Simulation summary

## Cu<sub>2</sub>ClI (No. 156)
PET-MAD-S 1.6 (machine-learned potential) results
G<sub>H</sub>: 13.41 GPa
Hill-averaged Young's modulus: 36.88 GPa
single-crystal elastic constant C11: 68.91 GPa
single-crystal elastic constant C12: 41.17 GPa
single-crystal elastic constant C13: 34.90 GPa
single-crystal elastic constant C33: 83.23 GPa

## BaSrZr2O6 (P4/mmm), +1.2% biaxial strain in the (001) plane
r2SCAN meta-GGA results
CBM effective mass: 0.52 mₑ

## AlGaInN<sub>3</sub> (No. 9), -0.8% axial strain in the [010] direction
PBE0 results
theoretical lowest direct band-gap energy E<sub>dir</sub>: 3.418 eV

## GeBi2Te4, sheet, +2% uniaxial strain along a shortest lattice vector, other dimensions held
DFT (PBEsol) results
hole eff. mass (directional harmonic avg.): 0.629 mₑ
total energy per atom referenced to zero strain: 2.131 meV per atom
uniaxial stress (tension positive): 1.653 N/m

## GaInN<sub>2</sub> (No. 8), -4.5% strain along the [001] axis, no transverse cell relaxation
r2SCAN+D3(BJ) results
hole eff. mass (directional harmonic avg.): 0.303 mₑ

## Bi<sub>2</sub>NiK<sub>4</sub> (No. 20)
DFT (PBE) results
total magnetic moment per atom: 0.0 μB per atom

## H<sub>2</sub>HfWO<sub>6</sub> (No. 148)
DFT (PBEsol) results
average volume per atom: 9 Å³ per atom

## BaCdSn2O6 (R3)
DFT (PBE) results
theoretical E<sub>g</sub>: 1.3 eV

## Mo<sub>4</sub>TaTi (No. 10), +0.75% biaxial strain parallel to (001)
r2SCAN meta-GGA results
longest Ti–X distance (X = first-shell neighbor): 3.162 Å
perpendicular strain ε<sub>⊥</sub> along the (001) normal: -0.740 %

## MgCdZn2Se4 (P3m1)
DFT (PBE) results
enthalpy of formation: -0.8 eV per atom

## TaZrC<sub>2</sub> (No. 160)
DFT (PBE) results
enthalpy of formation: -0.2 eV per atom

## rock-salt caesium hydride
GW (G0W0@PBE) results
theoretical E<sub>g</sub>: 4.2 eV
observed: band gap = 4.4 eV (at zero pressure)

## AlScYN<sub>3</sub> (No. 156), +1% biaxial strain parallel to (0001)
MACE-MPA-0 (machine-learned potential) results
lowest optical-branch frequency at the BZ center (negative for an imaginary mode): 128.5 1/cm

## rock-salt zirconium(III) nitride (No. 225), +1.5% axial strain in the [001] direction
r2SCAN meta-GGA results
average volume per atom: 12 Å³ per atom
observed: unstrained ZrN (Fm-3m): volume = 11.99 Å³/atom (diffraction)

## NbBiBa<sub>2</sub>O<sub>6</sub> (No. 123)
DFT (PBE) results
length of lattice vector a: 4.329 Å
c lattice constant: 8.651 Å
theoretical density: 6.890 g/cc
nearest-neighbor distance averaged over all atoms: 2.269 Å
shortest center-to-vertex distance in the Nb coordination polyhedron: 1.928 Å
longest Nb–X distance (X = first-shell neighbor): 2.164 Å

## Al<sub>3</sub>CuPt<sub>4</sub> (No. 156)
MACE-MPA-0 (machine-learned potential) results
remark: without LO-TO splitting
highest-frequency Γ mode without LO–TO splitting: 365 1/cm

## ZrSi<sub>4</sub>C<sub>5</sub> (No. 160)
PET-OMat-S (machine-learned potential) results
average volume per atom: 12 Å³ per atom

## InAlO3 (R-3)
DFT (PBEsol) results
hole eff. mass (directional harmonic avg.): 2.026 mₑ
G<sub>H</sub>: 91.17 GPa
Hill-averaged Young's modulus: 237.2 GPa
single-crystal elastic constant C11: 352.4 GPa
single-crystal elastic constant C12: 152.3 GPa

## Al<sub>2</sub>InScO<sub>6</sub> (No. 146), +2% biaxial strain parallel to (11-20)
DFT (PBEsol) results
average volume per atom: 10 Å³ per atom

## WSnSe4, sheet
r2SCAN meta-GGA results
electron work function: 5.2 eV

## high-temperature clinoenstatite (MgSiO3) (C2/c), +2% uniaxial strain along [001], other dimensions held
PBEsol0 results
theoretical lowest direct band-gap energy E<sub>dir</sub>: 6.951 eV
observed: unstrained MgSiO3 (enstatite, Pbca): band gap = 8.8 eV (300 K, normal-incidence specular reflectance)

## Hf<sub>3</sub>ZrO<sub>8</sub> (No. 10)
MACE-MPA-0 (machine-learned potential) results
G<sub>H</sub>: 98.16 GPa
Hill-averaged Young's modulus: 254.0 GPa
ν (Hill average): 0.294
longitudinal sound speed in the polycrystalline material: 6.440 km/s
transverse sound velocity v<sub>t</sub> of the polycrystalline aggregate: 3.480 km/s
θ<sub>D</sub> from the mean sound velocity: 493.3 K

## W<sub>3</sub>TaTi<sub>4</sub>C<sub>4</sub> (No. 8), +1% biaxial strain parallel to (001)
PET-MAD-S 1.6 (machine-learned potential) results
average volume per atom: 13 Å³ per atom

## Cd<sub>4</sub>MgSe<sub>2</sub>Te<sub>3</sub> (No. 119), -1.5% axial strain in the [110] direction
DFT-LDA results
theoretical E<sub>g</sub>: 0.6 eV